{"compound": "cubic ZnCoFe4O8 (zinc cobalt iron oxide)", "space_group": "F-43m", "method": "HSE", "magnetic moment per atom [Bohr magnetons per atom]": 1.21, "measured": "Co0.5Zn0.5Fe2O4 (alloy, Fd-3m): saturation moment per atom 0.8286 μB (nanostructure, 4 K, VSM to 10 T)"}
{"compound": "LiBaInBi2", "space_group": "I-4m2", "method": "r²SCAN+rVV10", "magnetic moment per atom [Bohr magnetons per atom]": 0.00}